Simulation summary

CdZnSeTe in P4/nmm by DFT (r2SCAN) → density ρ 6.835 g/cm³, average distance from each atom to its closest neighbor 2.767 Å, lattice parameter along the a axis 4.027 Å, c-axis lattice parameter 11.52 Å, avg. NN distance at the Zn site (6 neighbors) 2.851 Å
Cu2NiSnO4 in P2/m, spins up-up-down-down by DFT (r2SCAN) → magnetization M 0.00 μ_B/atom
Ti4NiGaN2 in P-6m2 by LAK → density of electronic states g(E) within roughly 0.2 eV on either side of the Fermi level 0.630 states/eV per atom
SrN6 in P21/m, +1.5% uniaxial strain along [100] by OFR2 → onset of the high-absorption region (α ≥ 10/μm) 4.269 eV, 589 nm reflectivity 13.63 %, real part of the complex refractive index at 589 nm 2.171, imaginary refractive index (589 nm) 0.000, real part of the complex refractive index at 193 nm 0.495, imaginary refractive index (193 nm) 1.662
Ti3Fe3CN5 in P3m1 by DFT (PBEsol) → volume 8.7 Å^3/atom
indium vanadate-V, +0.8% biaxial strain parallel to (001) by HLE17 → harmonic average of the effective mass of holes over crystal directions 1.458 m₀
Ta3Ti3Ir2 in R32, on the lattice of Zr3Ti3Ir2 by HISS → calculated bandgap 0.00 eV
UNi5Si3 in P4/mmm by DFT (r2SCAN) (remark: doubtful) → volume 13.0 Å^3/atom
GaAl4P4Sb in R3m by PET-OMAD-S (machine-learned potential) → bulk modulus 73 GPa
A15 Ta3Sn, +2% biaxial strain parallel to (110) by DFT (PBEsol) → volume 18.5 Å^3/atom [measured: unstrained Ta3Sn (Pm-3n): volume 18.36 Å³/atom (diffraction)]
Ba2Au3Al4As in P-4m2 by DFT (PBEsol) → heat of formation -0.62 eV atom⁻¹
NiNa2CuO4 in P2/m by DFT (r2SCAN) (remark: doubtful: two programs disagree under PBEsol) → density of electronic states g(E) within roughly 0.2 eV on either side of the Fermi level 0.285 states/eV per atom, spin polarization near EF -3.20 %, largest atomic spin magnetic moment 0.902 Bohr magnetons
PbCdSTe in R3m, at a pressure of 0.5 GPa by MACE-MPA-0 (machine-learned potential) → volume 27.7 Å^3/atom
double perovskite Cs2NaYBr6, +1.6% biaxial strain parallel to (001) by DFT-LDA → conduction-band effective mass 1.05 m₀
IrCu5 in R32 by hybrid DFT (HSE06) → density of electronic states g(E) within roughly 0.2 eV on either side of the Fermi level 0.299 states/eV per atom
CdSbP in C2 by DFT (r2SCAN) → harmonic average of the effective mass of holes over crystal directions 0.174 m₀
Zr3NbIn2C2 in P3m1 by WC → density of electronic states g(E) within roughly 0.2 eV on either side of the Fermi level 0.365 states/eV per atom
L12 Pt3Sn, applied [110]–[001] shear of +3.6% by hybrid DFT (HSE06) → calculated bandgap 0.00 eV
MoTaS4 in P-6m2, lattice parameters set to MoReS4 values by rev-vdW-DF2 → 589 nm reflectivity 34.85 %, real part of the complex refractive index at 589 nm 3.797, imaginary refractive index (589 nm) 0.550, real part of the complex refractive index at 193 nm 2.070, imaginary refractive index (193 nm) 2.348
ZrHf2GeO8 in Cm by DFT (r2SCAN) → avg. NN distance at the Hf site (6 neighbors) 2.059 Å
In5P2As2Sb in R3m by DFT-LDA → calculated bandgap 0.00 eV
Sc2CF2 in P-3m1 by DFT (r2SCAN) (remark: doubtful: it includes the strain energy of another functional's geometry) → heat of formation -2.73 eV atom⁻¹
Sc4PbTe3 in Pm-3m by MACE-MPA-0 (machine-learned potential) → lowest Γ-point phonon frequency excluding acoustic modes (imaginary reported as negative) 31.58 cm^-1
MnTl12 in Im-3 by DFT (r2SCAN) → magnetization M 0.33 μ_B/atom